spinel CoNi2S4 (Fd-3m), at 12 GPa by r2SCAN => atomic volume 13 Å^3/atom
Na6CS (No. 187) by PBEsol => atomic volume 21 Å^3/atom
Pt by GFN1-xTB (tight binding) => atomic volume 17 Å^3/atom; vs observed: volume 15.09 Å³/atom (diffraction)
PdCu2AuSn2 (No. 107) by LDA => atomic volume 17 Å^3/atom
CdSiNCl (No. 156) by rev-vdW-DF2 => atomic volume 18 Å^3/atom
YSc4In3N8 (No. 6), (001)-plane biaxial strain: +2% by PBEsol => atomic volume 12 Å^3/atom
ordered Zn0.5Cd0.5S0.5Se0.5 (No. 6), -1% axial strain in the [010] direction by r2SCAN => atomic volume 24 Å^3/atom
TaNbP2 (Imm2) by SevenNet-0 (machine-learned potential) => atomic volume 16 Å^3/atom
AuTe2I (No. 51), (001)-plane biaxial strain: +2.4% by PBEsol => atomic volume 31 Å^3/atom; vs observed: unstrained AuTe2I (Pmma): volume 30.24 Å³/atom (diffraction)
PtAu (No. 221) by PBEsol => atomic volume 16 Å^3/atom
ZnO (F-43m) by BLYP => atomic volume 13 Å^3/atom; vs observed: ZnO (P63mc): volume 11.80 Å³/atom (diffraction)
ordered KAlS0.5Se1.5 (No. 156) by PBE+D3(BJ) => atomic volume 27 Å^3/atom
ordered Mg0.5Cd0.5Co2O4 (No. 216), (110)-plane biaxial strain: -0.75% by PBE => atomic volume 10 Å^3/atom
Mo2Ta2CN3 (No. 156) by MACE-MPA-0 (machine-learned potential) => atomic volume 11 Å^3/atom
Sn2Ta4C3Ge3 (P3m1) by rev-vdW-DF2 => atomic volume 18 Å^3/atom
low cristobalite (SiO2) by BKS (force field) => atomic volume 13 Å^3/atom; vs observed: volume 14.40 Å³/atom (338 K, diffraction)
MgCd3Zn2Te6 (No. 156), (0001)-plane biaxial strain: -2% by SevenNet-l3i5+D3(BJ) (machine-learned potential) => atomic volume 32 Å^3/atom
HfMoSi (No. 156) by PBEsol => atomic volume 17 Å^3/atom
rocksalt CsCl (No. 225) by LDA => atomic volume 38 Å^3/atom; vs observed: volume 43.24 Å³/atom (diffraction)
InN, +3% axial strain in the [0001] direction by PBEsol+D3(BJ) => atomic volume 15 Å^3/atom; vs observed: unstrained InN (P63mc): volume 15.39 Å³/atom (diffraction)
orthorhombic BaTiO3 by SevenNet-0 (machine-learned potential) => atomic volume 14 Å^3/atom; vs observed: volume 12.85 Å³/atom (diffraction)
ordered Sn0.5Si0.5C (No. 115), (100)-plane biaxial strain: -1% by LDA => atomic volume 12 Å^3/atom
ordered In0.75Ga0.25Se0.5S0.5 (No. 156), (0001)-plane biaxial strain: -3% by PET-OMAD-S+D3(BJ) (machine-learned potential) => atomic volume 24 Å^3/atom
CdSb2 (No. 33) by vdW-DF-C09 => atomic volume 35 Å^3/atom
ordered In0.4Ga0.6Sb (No. 160) by PW91 => atomic volume 33 Å^3/atom
SrMg2N2 (No. 99), -1.5% axial strain in the [100] direction by AM05 => atomic volume 16 Å^3/atom
CaTi2SnO6 (No. 225) by PBEsol => atomic volume 12 Å^3/atom
SrZrCO (No. 156) by MACE-MPA-0 (machine-learned potential) => atomic volume 19 Å^3/atom
Co2PtNiSi4 (No. 6) by PBEsol => atomic volume 12 Å^3/atom
ordered Sr2Hg0.5Cd0.5Ge (No. 166), at 2 gigapascals by PBEsol => atomic volume 27 Å^3/atom
Sn2GeC (P-4m2), -1% biaxial strain in the (001) plane by r2SCAN => atomic volume 22 Å^3/atom
Ir7Pt (No. 65), (010)-plane biaxial strain: -1.2% by r2SCAN => atomic volume 14 Å^3/atom